According to DFT (PBEsol), the (001) surface of NiPt (I41/amd) (7.6 Å film) has a net spin moment of 0.49 μ_B/atom.
According to r2SCAN meta-GGA, the (110) surface of TiMnRuSn (F-43m) (8.7 Å film) (remark: doubtful) has a net spin moment of 0.64 μ_B/atom.
According to r2SCAN meta-GGA, a L12 TaCo3(311) slab (#221) (4.3 Å film) has a net spin moment of 0.77 μ_B/atom.
According to PBEsol+U+D3(BJ), a NaNpCO5(100) slab (#31) (4.9 Å film) has a net spin moment of 0.25 μ_B/atom.
According to vdW-DF-C09, a Co2PtNi8(001) slab (#12) (16.1 Å film) has a net spin moment of 0.82 μ_B/atom.
At the DFT (PBEsol) level, Mn2IrO4 (#65) shows a net spin moment of 1.26 μ_B/atom.
At the DFT (PBEsol) level, a Rb2AgNiF6(110) slab (#225) (8.9 Å film) shows a net spin moment of 0.10 μ_B/atom.
According to r2SCAN meta-GGA, UBiTe (P4/nmm) has a net spin moment of 0.94 μ_B/atom. Experiment gives it a saturation moment per atom of 0.7333 μB (single crystal, along c, 2 K, VSM magnetisation against field).
At the DFT (PBEsol) level, a TiNbO4(100) slab (#51) (3.9 Å film) shows a net spin moment of 0.17 μ_B/atom.
According to HSE06 hybrid DFT, MnPt4Co2Ni2 (#71) has a net spin moment of 1.30 μ_B/atom.
According to DFT (PBEsol), a xenotime holmium(III) phosphate(110) slab (9.8 Å film) has a net spin moment of 0.67 μ_B/atom.
At the HSEsol level, a Sr2GdO4(010) slab (#55) (10.0 Å film) shows a net spin moment of 0.86 μ_B/atom.
At the DFT (PBEsol) level, Fe2Pd8Ag (#12) shows a net spin moment of 0.79 μ_B/atom.
At the r2SCAN meta-GGA level, In3Ti2SnO6 (#12) shows a net spin moment of 0.12 μ_B/atom.
At the r2SCAN meta-GGA level, a MnAgAl2(110) slab (#123) (3.9 Å film) shows a net spin moment of 0.89 μ_B/atom.
According to HSEsol, a slab model of the (100) surface of EuZnSbF (about 8 Å thick) has a net spin moment of 1.75 μ_B/atom.